Calculated properties

With r²SCAN, we obtain for LaY2NC2 (space group P-3m1, No. 164) (under biaxial strain of -2% in the (0001) plane) a min. optical phonon freq. at Γ (imag. as negative) of 104.0 cm⁻¹. With PET-OMAD-S (machine-learned potential), we obtain for In3Al2As3P2 (space group Cm, No. 8) a polycrystalline shear wave velocity of 2.557 km s⁻¹ and a Debye temperature ΘD from the average sound velocity of 291.4 K. Calculations on MgTeSe4 (space group P2/c, No. 13) with vdW-DF2 yield a mean atomic volume of 30.3 Å³/atom. With r²SCAN, we obtain for Mn2FeIn (space group P4/mmm, No. 123) (remark: doubtful: it relaxed to a cell whose proportions differ from the given one's by over 8%) a min. optical phonon freq. at Γ (imag. as negative) of 135.3 cm⁻¹. With PBEsol, we obtain for HfCo2Ag (space group P4/mmm, No. 123) a longitudinal sound speed in the polycrystalline material of 5.055 km s⁻¹, a polycrystalline shear wave velocity of 2.764 km s⁻¹ and a Debye temperature ΘD from the average sound velocity of 382.8 K. Calculations on Sb3O4Br (space group P4/mmm, No. 123) with PBEsol (remark: doubtful) yield an ε∞ (isotropic average) of 7.831 and a polarization-averaged long-wavelength refractive index of 2.799. With HSE03, we obtain for Nb2Cr3Co (space group R-3m, No. 166) a mean atomic volume of 13.2 Å³/atom. With HSE06, we obtain for HfTiBS (space group P63mc) a mean atomic volume of 14.5 Å³/atom. Calculations on MoRhAg (space group Imm2, No. 44) with PET-OMat-S (machine-learned potential) yield a min. optical phonon freq. at Γ (imag. as negative) of 128.3 cm⁻¹. Calculations on GeSnS3Te (space group P3m1, No. 156) (under biaxial strain of -1.5% in the (0001) plane) with HSE06+D3(BJ) yield an electronic DOS in a window of about ±0.2 eV centered on the Fermi energy of 0.236 states/eV per atom and a mean in-plane stress (negative in compression) of -1.831 GPa. With r²SCAN, we obtain for HfZrPb (space group P4/nmm) an electronic DOS in a window of about ±0.2 eV centered on the Fermi energy of 0.688 states/eV per atom. With GFN1-xTB (tight binding), we obtain for AgBr3 (space group R-3m, No. 166) (remark: without LO-TO splitting) a highest optical phonon frequency at Γ of 201 cm⁻¹. Calculations on ScInSb2Se2Te4 (space group Pm) with BEEF-vdW yield a ΔEf of -0.51 eV atom⁻¹. Calculations on Y4AsS3 (space group I4/mmm) with r²SCAN yield a mean atomic volume of 22.0 Å³/atom. With r2SCAN+D3(BJ), we obtain for BeMg3SeTe3 (space group Cm, No. 8) (remark: doubtful: it includes the strain energy of another functional's geometry) a ΔEf of -0.93 eV atom⁻¹. As measured, SrP (P-62m) has a volume of 28.14 Å³/atom (diffraction). With vdW-DF2, we obtain for SrP (space group C2/m, No. 12) a mean atomic volume of 28.4 Å³/atom.